Calculations on SrPb$_2$SbAs (R3m) with QSGW with the vertex yield an E$_g$ (QSGW with vertex corrections) of 0.49 eV and a vertex-corrected QSGW direct band gap of 0.61 eV.
With QSGW with the vertex, we obtain for β-NaFeO2-type LGSe an E$_g$ (QSGW with vertex corrections) of 3.97 eV and a vertex-corrected QSGW direct band gap of 3.97 eV. Experiment gives it a band gap of 3.13 eV (295 K, optical transmittance) and a band gap of 3.57 eV.
Calculations on W$_3$TeS$_5$ (C2/m) with QSGW with the vertex yield an E$_g$ (QSGW with vertex corrections) of 1.35 eV and a vertex-corrected QSGW direct band gap of 1.61 eV.
With QSGW with the vertex, we obtain for Li$_2$SrGeS$_4$ (I$\bar{4}$2m) an E$_g$ (QSGW with vertex corrections) of 4.27 eV and a vertex-corrected QSGW direct band gap of 4.27 eV. As measured, Li2SrGeS4 (I-42m) has a band gap of 3.75 eV (tetragonal) and a band gap of 3.75 eV (powder, optical absorption edge).
With QSGW with the vertex, we obtain for magnesium metagermanate ilmenite an E$_g$ (QSGW with vertex corrections) of 7.86 eV and a vertex-corrected QSGW direct band gap of 7.99 eV. As measured, MgGeO3 (Pbca) has an optical gap of 5.68 eV (polycrystal, 295 K, diffuse reflectance).
With QSGW with the vertex, we obtain for K2CuVTe4 (Fddd) an E$_g$ (QSGW with vertex corrections) of 0.48 eV and a vertex-corrected QSGW direct band gap of 0.83 eV.
Calculations on CsAgTe (Pmma) with QSGW with the vertex yield an E$_g$ (QSGW with vertex corrections) of 3.13 eV and a vertex-corrected QSGW direct band gap of 3.13 eV.
Calculations on InAlO$_3$ (P6$_3$/mmc) with QSGW with the vertex yield an E$_g$ (QSGW with vertex corrections) of 5.57 eV and a vertex-corrected QSGW direct band gap of 6.02 eV.
Calculations on rhombohedral indium monoselenide with QSGW with the vertex yield an E$_g$ (QSGW with vertex corrections) of 1.49 eV and a vertex-corrected QSGW direct band gap of 1.49 eV. When InSe (R3m) is measured, the band gap is 1.25 eV (γ, single crystal, 298 K, PL peak energy, exfoliated multilayer flake about 20 nm thick, photoluminescence) and the smallest direct gap is 1.35 eV (rhombohedral).
Calculations on CsRbSi$_2$ (C2/c) with QSGW with the vertex yield an E$_g$ (QSGW with vertex corrections) of 2.45 eV and a vertex-corrected QSGW direct band gap of 2.59 eV.
With QSGW with the vertex, we obtain for Ca$_2$CdO$_3$ (C2/m) an E$_g$ (QSGW with vertex corrections) of 5.29 eV and a vertex-corrected QSGW direct band gap of 5.58 eV.
With QSGW with the vertex, we obtain for spinel CdIn2Se4 (Fd-3m) an E$_g$ (QSGW with vertex corrections) of 1.31 eV and a vertex-corrected QSGW direct band gap of 1.45 eV. Experiment gives CdIn2Se4 (α, P-42m) a band gap of 1.55 eV (indirect, photoconductivity) and a smallest direct gap of 1.73 eV (absorption edge).
With QSGW with the vertex, we obtain for MgBeTe$_2$ (I$\bar{4}$2d) an E$_g$ (QSGW with vertex corrections) of 3.57 eV and a vertex-corrected QSGW direct band gap of 3.57 eV.
Calculations on HgIn$_2$Se$_3$S (R$\bar{3}$m) with QSGW with the vertex yield an E$_g$ (QSGW with vertex corrections) of 0.71 eV and a vertex-corrected QSGW direct band gap of 0.89 eV.
Calculations on BaIr2P2 (P3221) with QSGW with the vertex yield an E$_g$ (QSGW with vertex corrections) of 0.39 eV and a vertex-corrected QSGW direct band gap of 0.42 eV.
Calculations on In$_2$(CN$_2$)$_3$ (R$\bar{3}$c) with QSGW with the vertex yield an E$_g$ (QSGW with vertex corrections) of 4.87 eV and a vertex-corrected QSGW direct band gap of 4.87 eV.
With QSGW with the vertex, we obtain for BaBi$_2$O$_6$ (P$\bar{3}$1m) an E$_g$ (QSGW with vertex corrections) of 3.94 eV and a vertex-corrected QSGW direct band gap of 3.98 eV. In the lab, it shows an optical gap of 1.93 eV (diffuse reflectance).
Calculations on MgCd$_3$GeS$_6$ (Cc) with QSGW with the vertex yield an E$_g$ (QSGW with vertex corrections) of 3.51 eV and a vertex-corrected QSGW direct band gap of 3.51 eV.
With QSGW with the vertex, we obtain for Rb2PdTe2 (Immm) an E$_g$ (QSGW with vertex corrections) of 1.46 eV and a vertex-corrected QSGW direct band gap of 2.32 eV.
With QSGW with the vertex, we obtain for CsLi$_2$ScO$_3$ (Ama2) an E$_g$ (QSGW with vertex corrections) of 6.79 eV and a vertex-corrected QSGW direct band gap of 6.79 eV.
Calculations on ilmenite-type magnesium metastannate (R$\bar{3}$) with QSGW with the vertex yield an E$_g$ (QSGW with vertex corrections) of 6.07 eV and a vertex-corrected QSGW direct band gap of 6.28 eV. Measurements on MgSnO3 (phase not stated) find an optical gap of 3.38 eV (film, direct allowed, spray-deposited from 1:1 Mg:Sn solution, annealed at 500 C, Tauc plot).
Calculations on orthorhombic silicon diselenide with QSGW with the vertex yield an E$_g$ (QSGW with vertex corrections) of 3.59 eV and a vertex-corrected QSGW direct band gap of 3.83 eV. Experiment gives SiSe2 (phase not stated) a band gap of 2.4 eV.
With QSGW with the vertex, we obtain for Cd$_4$Al$_6$O$_{13}$ (I$\bar{4}$3m) an E$_g$ (QSGW with vertex corrections) of 6.32 eV and a vertex-corrected QSGW direct band gap of 6.45 eV.
With QSGW with the vertex, we obtain for Li$_2$MgGeSe$_4$ (Pmn2$_1$) an E$_g$ (QSGW with vertex corrections) of 3.83 eV and a vertex-corrected QSGW direct band gap of 3.83 eV.
With QSGW with the vertex, we obtain for Y3SiO5N (Cmc21) an E$_g$ (QSGW with vertex corrections) of 6.28 eV and a vertex-corrected QSGW direct band gap of 6.29 eV.
With QSGW with the vertex, we obtain for kyawthuite (bismuth antimonate) an E$_g$ (QSGW with vertex corrections) of 5.23 eV and a vertex-corrected QSGW direct band gap of 5.36 eV.